DFT results

PW91 gives trigonal silicon carbide [P3m1] a V/N of 10.6 Å^3/atom. In the lab, SiC (R3m) shows a volume of 10.33 Å³/atom (diffraction).